r²SCAN gives Ag2AuSbTe4 [I-42m] a N(E) within ~0.2 eV of EF of 0.264 states/eV per atom.
optB86b-vdW predicts that Mo3AlGa2Sb3 [No. 42] (-0.8% biaxial strain in the (100) plane) has a N(E) within ~0.2 eV of EF of 0.144 states/eV per atom.
HSE03+SOC gives LuNi2Si2 [No. 139] (-1% uniaxial strain along [100]) a N(E) within ~0.2 eV of EF of 0.447 states/eV per atom, a strain energy of 0.859 meV atom⁻¹ and a uniaxial stress (+ tensile, − compressive) of -1.856 GPa.
HSE gives hcp Ni [P63/mmc] (remark: doubtful: the run may have ended in a false, metastable or unconverged electronic or spin state) a N(E) within ~0.2 eV of EF of 0.356 states/eV per atom, a spin polarisation near the Fermi level of -31.83 % and a largest atomic spin magnetic moment of 0.950 μ_B. In the lab, Ni (fcc, Fm-3m) shows an ordered moment of 0.6 μB (for Ni, 0 K, neutron diffraction).
LDA predicts that HfCoNiSi3 [No. 160] (at 4 GPa) has a N(E) within ~0.2 eV of EF of 0.349 states/eV per atom.
r²SCAN-L gives Mg2GaSi [Amm2] a N(E) within ~0.2 eV of EF of 0.176 states/eV per atom and an average Fermi velocity of 9.165 10⁵ m/s.
r²SCAN+rVV10 gives Zr6BSi2 [No. 189] (on the lattice of Ti6BSi2) a N(E) within ~0.2 eV of EF of 0.774 states/eV per atom.
GGA-PBEsol predicts that HfTiNbAu [P4mm] has a N(E) within ~0.2 eV of EF of 1.012 states/eV per atom, an average Fermi velocity of 3.544 10⁵ m/s, an isotropic shear modulus μ (Hill approximation) of 44.84 GPa, a modulus of elasticity (Hill average) of 122.4 GPa, a c11 of 184.0 GPa and a c12 of 147.3 GPa.
LDA gives Ta3Te [Pm-3n] a N(E) within ~0.2 eV of EF of 0.526 states/eV per atom, an isotropic shear modulus μ (Hill approximation) of 95.81 GPa, a modulus of elasticity (Hill average) of 248.4 GPa, a c11 of 357.1 GPa, a c12 of 126.3 GPa and a c44 of 84.58 GPa.
WC gives TiHf2B6 [No. 191] a N(E) within ~0.2 eV of EF of 0.119 states/eV per atom.
GGA-PBEsol predicts that NbPd2 [No. 71] (-2% biaxial strain in the (100) plane) has a N(E) within ~0.2 eV of EF of 0.608 states/eV per atom, an average Fermi velocity of 5.192 10⁵ m/s, a strain energy of 14.29 meV atom⁻¹ and an average in-plane normal stress (+ tensile, − compressive) of -7.176 GPa.
vdW-DF2 predicts that RuTiAl [No. 107] (+4.5% shear strain between [110] and [001]) has a N(E) within ~0.2 eV of EF of 1.256 states/eV per atom, an average Fermi velocity of 1.714 10⁵ m/s, a spin polarisation near the Fermi level of -1.92 % and a largest atomic spin magnetic moment of 0.218 μ_B.
r²SCAN gives IrLiIn2 [No. 225] (on the lattice of IrRhIn2) a N(E) within ~0.2 eV of EF of 0.340 states/eV per atom, an average Fermi velocity of 9.567 10⁵ m/s, a directionally averaged bare plasma frequency of 7.184 eV and a direction-averaged ρλ of 9.579 10⁻¹⁶ Ω m².
HSE predicts that CaTi2Ir2 [I4/mmm] has a N(E) within ~0.2 eV of EF of 0.574 states/eV per atom.
r²SCAN gives BaAuSi [No. 51] (on the lattice of SrAuSi) (remark: doubtful) a N(E) within ~0.2 eV of EF of 0.321 states/eV per atom.
r²SCAN+SOC gives Hf3PtCu2 [No. 123] a N(E) within ~0.2 eV of EF of 0.893 states/eV per atom.
LDA predicts that TiReS3Se [No. 156] has a N(E) within ~0.2 eV of EF of 0.835 states/eV per atom and a largest atomic spin magnetic moment of 0.000 μ_B.
r²SCAN+SOC gives RhCu2Al [No. 123] a N(E) within ~0.2 eV of EF of 0.232 states/eV per atom and an average Fermi velocity of 6.739 10⁵ m/s.
r²SCAN predicts that ZnScSe2 [No. 166] has a N(E) within ~0.2 eV of EF of 0.544 states/eV per atom, an average Fermi velocity of 3.186 10⁵ m/s, a directionally averaged bare plasma frequency of 2.904 eV, an intraband plasma frequency ωp (E ∥ ab) of 2.567 eV, a c-axis Drude plasma frequency of 3.482 eV and a direction-averaged ρλ of 21.78 10⁻¹⁶ Ω m².
HSE predicts that Si5C3Ge2 [I-4m2] (+0.8% biaxial strain in the (001) plane) has a N(E) within ~0.2 eV of EF of 0.096 states/eV per atom and an average in-plane normal stress (+ tensile, − compressive) of 1.488 GPa.
r²SCAN+D3(BJ) predicts that VO2 [P63mc] has a N(E) within ~0.2 eV of EF of 0.549 states/eV per atom, a spin polarisation near the Fermi level of 100 % and a largest atomic spin magnetic moment of 0.904 μ_B.
GGA-PBEsol predicts that Ta2HfB6 [No. 191] has a N(E) within ~0.2 eV of EF of 0.249 states/eV per atom, an isotropic shear modulus μ (Hill approximation) of 228.6 GPa, a modulus of elasticity (Hill average) of 546.7 GPa, a c11 of 621.5 GPa, a c12 of 123.9 GPa and a c13 of 186.2 GPa.
HSE predicts that ScAsS2 [No. 15] has a N(E) within ~0.2 eV of EF of 0.231 states/eV per atom.
WC gives MnCo2Ge [No. 225] (-0.8% uniaxial strain along [111]) a N(E) within ~0.2 eV of EF of 0.324 states/eV per atom, an average Fermi velocity of 4.989 10⁵ m/s, a spin polarisation near the Fermi level of 98.18 % and a largest atomic spin magnetic moment of 2.917 μ_B. Measurements on unstrained MnCo2Ge (Fm-3m) find an ordered moment of 3.25 μB (for Mn, XMCD).
mBEEF gives La2ScSn2 [Immm] a N(E) within ~0.2 eV of EF of 0.916 states/eV per atom.
LDA (VWN) gives MgHfPtZn [No. 216] (+1.5% biaxial strain in the (001) plane) a N(E) within ~0.2 eV of EF of 0.468 states/eV per atom and an average Fermi velocity of 4.256 10⁵ m/s.
rev-vdW-DF2 predicts that Rh3Zn2In [No. 123] has a N(E) within ~0.2 eV of EF of 0.412 states/eV per atom.
LDA (VWN) predicts that TiPdNiSi [No. 216] has a N(E) within ~0.2 eV of EF of 0.645 states/eV per atom and an average Fermi velocity of 3.087 10⁵ m/s.
LDA gives SnPt2Se6 [No. 164] (+1.5% biaxial strain in the (0001) plane, other dimensions held) a N(E) within ~0.2 eV of EF of 0.143 states/eV per atom.
MN15-L gives Y3Au2Ge [No. 123] a N(E) within ~0.2 eV of EF of 0.801 states/eV per atom.
BEEF-vdW gives L12 Pt3Pd a N(E) within ~0.2 eV of EF of 1.940 states/eV per atom, a directionally averaged bare plasma frequency of 7.130 eV and a direction-averaged ρλ of 4.492 10⁻¹⁶ Ω m².
r²SCAN predicts that ZnGa7 [No. 225] has a N(E) within ~0.2 eV of EF of 0.349 states/eV per atom.